* chalcopyrite silver indium selenide (I4̄2d): TASK theoretical band gap 1.0 eV; vs experiment: band gap = 1.2 eV (powder, optical band gap)
* GeSi₇ (C2/m): DFT (LDA) theoretical band gap 0.5 eV
* CaHfO₂S (P4/mmm), under an applied pressure of 6 GPa: PBE0@PBE theoretical band gap 4.6 eV
* Pb₄S₃Se (Imm2): rev-vdW-DF2 theoretical band gap 0.9 eV
* niobium oxide diiodide (C2), -3% [001] uniaxial strain: PBE0@PBE theoretical band gap 2.3 eV; vs experiment: NbOI2 (C2): optical gap = 1.74 eV (nanostructure, 100 nm, optical absorption)
* MgCdPI (P3m1), +1% biaxial strain parallel to (0001), zero out-of-plane strain: hybrid DFT (HSE06) theoretical band gap 1.2 eV
* Bi₂Sb₂Se₃Te₃ (Cm), under an applied pressure of 1.5 GPa: PBE+D3(BJ) (remark: doubtful: the gap is so narrow that the bands may be crossed or inverted) theoretical band gap 0.1 eV
* RuNi5Cu2Al8 (Cmmm): DFT-PBE theoretical band gap 0.0 eV
* thallium arsenic selenide (R3m), under biaxial strain of -1% in the (101̄0) plane: DFT-PBE theoretical band gap 0.9 eV; vs experiment: unstrained Tl3AsSe3 (R3m): band gap = 1.3 eV
* MoCr3O8 (Cmmm): hybrid DFT (HSE06) theoretical band gap 0.0 eV
* Hf₂RuSiO₈ (P4̄m2), under an applied pressure of 1.5 GPa: DFT-PBEsol theoretical band gap 0.0 eV
* HT-lithium cobalt oxide: GW (G0W0 from PBEsol) theoretical band gap 1.8 eV
* Ta₄Cr₂N₃ (C2/m): DFT (r2SCAN) theoretical band gap 0.0 eV
* Fe₆PtAg (P4/mmm): optB88-vdW theoretical band gap 0.0 eV
* cubic SrTiO3 (Pm-3m), at 3 GPa: hybrid DFT (HSE06) theoretical band gap 3.2 eV; vs experiment: SrTiO3 (Pm-3m) at ambient pressure: band gap = 3.2 eV (298 K)
* Hg₄SeTe₃ (R3m), -0.5% [0001] uniaxial strain: hybrid DFT (HSE06) theoretical band gap 0.0 eV
* Pb₂SnTiO₆ (R3m), under biaxial strain of +2% in the (0001) plane: GW (G0W0 from PBE) theoretical band gap 3.3 eV
* Cs₂CuInBr₆ (Fm3̄m): DFT (LDA) theoretical band gap 0.0 eV
* nickel hexachlorostannate (R3): rev-vdW-DF2 theoretical band gap 1.3 eV
* MoTeSe (R3m): PBE+D3(BJ) theoretical band gap 0.6 eV
* HfSnO₄ (Cmmm), -1.2% [100] uniaxial strain: HSE06@PBE theoretical band gap 4.3 eV
* Pt2SiGe (Pmc21), +0.75% uniaxial strain along [100]: TPSS theoretical band gap 0.0 eV
* silicon carbide (F4̄3m), keeping the GeC lattice: HSE06@PBE theoretical band gap 2.3 eV; vs experiment: unstrained SiC (3C, F-43m): band gap = 2.2 eV (298 K)
* Mo₂S₃Se, freestanding sheet: LDA+SOC theoretical band gap 1.6 eV
* BiTaF8 (Cmmm), at 1.5 GPa: r2SCAN+rVV10 theoretical band gap 3.4 eV
* HfReS₂Se₂ (P6̄m2), +3.6% biaxial strain parallel to (0001), zero out-of-plane strain: DFT (LDA) theoretical band gap 0.0 eV
* KNbO3 (Amm2), started as Amm2: DFT-PBEsol (remark: doubtful) theoretical band gap 2.1 eV
* Ba₃ZrTi₂O₉ (Cmm2), +1.6% biaxial strain parallel to (100), zero out-of-plane strain: DFT (r2SCAN) theoretical band gap 2.5 eV
* rock salt yttrium monoselenide, -3% biaxial strain parallel to (001), zero out-of-plane strain: DFT-PBE theoretical band gap 0.0 eV; vs experiment: unstrained YSe (Fm-3m): band gap = 0 eV (a metal, no gap)
* WMo₃S₆Se₂ (Cm), under an applied pressure of 3 GPa: HSE06@PBE theoretical band gap 1.1 eV
* niobium pentoxide (Pmmn): hybrid DFT (HSE06) theoretical band gap 3.6 eV; vs experiment: Nb2O5 (phase not stated): band gap = 3.49 eV
* Hg₃SnSe₂Te₂ (Pmmm): DFT (LDA) theoretical band gap 0.0 eV